TiSn4S2Se8 (space group P3m1), chlorine substituting for sulfur (site 2 of 2), 1 out of 6 / HSE06+D3(BJ) / calculated largest Eg near the Fermi energy 0.488 eV / calculated gap between the highest occupied and lowest unoccupied levels 0.000 eV
In3GaAl2As6 (space group Pm) / SOGGA11 / calculated largest Eg near the Fermi energy 0.623 eV / calculated gap between the highest occupied and lowest unoccupied levels 0.623 eV
NiBi2PtO6 (space group R3) / PBEsol+U / calculated largest Eg near the Fermi energy 1.152 eV / calculated gap between the highest occupied and lowest unoccupied levels 1.152 eV
ScNbO4 (space group C2/m), cadmium substituting for scandium, 1 out of 6 / HSE06 / calculated largest Eg near the Fermi energy 3.501 eV / calculated gap between the highest occupied and lowest unoccupied levels 1.368 eV / cell spin magnetic moment 1 Bohr magnetons / largest single-site spin moment (m_max) 0.722 Bohr magnetons [experimental value: undoped ScNbO4 (monoclinic wolframite-type, P2/c): band gap 4.8 eV (powder, UV-vis diffuse reflectance)]
Be2La2O5 (space group C2/c), bromine substituting for oxygen (site 3 of 4), 1 out of 20 / GW (G0W0 from r²SCAN) / calculated largest Eg near the Fermi energy 4.032 eV / calculated gap between the highest occupied and lowest unoccupied levels 1.367 eV
HfZr2S4Se2 (space group P3m1), lutetium substituting for hafnium, 1 out of 4 / rVV10 / calculated largest Eg near the Fermi energy 0.236 eV / calculated gap between the highest occupied and lowest unoccupied levels 0.000 eV
ordered W0.75Mo0.25S0.5Se1.5 (space group P-6m2) / HSE06 / calculated largest Eg near the Fermi energy 1.355 eV / calculated gap between the highest occupied and lowest unoccupied levels 1.355 eV
BeCdZnTe3 (space group P3m1), neutral tellurium antisite on the zinc site, periodic cell with 24 atoms / DD-PBE0 (remark: doubtful: the step to a band edge, which was taken from another method's bands, may not hold here) / calculated largest Eg near the Fermi energy 1.131 eV / calculated gap between the highest occupied and lowest unoccupied levels 1.131 eV
NiS6F2 (space group C2/m) / HSE06 / calculated largest Eg near the Fermi energy 2.654 eV / calculated gap between the highest occupied and lowest unoccupied levels 2.654 eV
rhombohedral LaGaO3 / HSEsol / calculated largest Eg near the Fermi energy 5.383 eV / calculated gap between the highest occupied and lowest unoccupied levels 5.383 eV [experimental value: LaGaO3 (orthorhombic perovskite, Pnma): band gap 4.4 eV]
ordered In0.25Ga0.75Sb (space group P3m1) / PBEsol0 / calculated largest Eg near the Fermi energy 1.019 eV / calculated gap between the highest occupied and lowest unoccupied levels 1.019 eV [experimental value: In0.25Ga0.75Sb (alloy, F-43m): band gap 0.5 eV (polycrystal, 300 K, electrical and optical)]
Ta2O5 (space group Pmmn) / PBE0 / calculated largest Eg near the Fermi energy 4.436 eV / calculated gap between the highest occupied and lowest unoccupied levels 4.436 eV [experimental value: Ta2O5 (phase not stated): band gap 4.2 eV (300 K)]
InGaAlSb3 (space group Pm), neutral In-on-Ga antisite (site 1 of 2), 48-atom cell / HSE06 / calculated largest Eg near the Fermi energy 0.872 eV / calculated gap between the highest occupied and lowest unoccupied levels 0.872 eV
BaSrNCl (space group R3m), lead substituting for strontium, 1 out of 7 / HSE06 / calculated largest Eg near the Fermi energy 2.377 eV / calculated gap between the highest occupied and lowest unoccupied levels 2.377 eV
beta-MgMoO4 (space group C2/m), Si substituting for O (site 2 of 5), 1 in 32 / HSE06 / calculated largest Eg near the Fermi energy 1.838 eV / calculated gap between the highest occupied and lowest unoccupied levels 1.487 eV / cell spin magnetic moment 2 Bohr magnetons [experimental value: MgMoO4 (C2/m): optical gap 4.97 eV (the energy at which the edge's Urbach tails converge, from 100 to 500 K, by optical absorption, on a single crystal)]
Na2CdSnBr6 (space group R3), lead substituting for tin, 1 out of 4 / r²SCAN / calculated largest Eg near the Fermi energy 2.568 eV / calculated gap between the highest occupied and lowest unoccupied levels 2.568 eV